* VW2Si6 (space group Immm), under an applied pressure of 16 GPa: PBEsol calculated band gap E_g 0.00 eV
* CuO2F (space group C2221), under biaxial strain of -3% in the (001) plane: HLE17 calculated band gap E_g 0.00 eV
* Ta2Sn3Te10 (space group P-3m1): LAK calculated band gap E_g 0.00 eV
* lanthanum oxide (space group Pnma): mBEEF calculated band gap E_g 3.10 eV [experiment: La2O3 (P-3m1): band gap = 5.4 eV (single crystal, optical absorption edge)]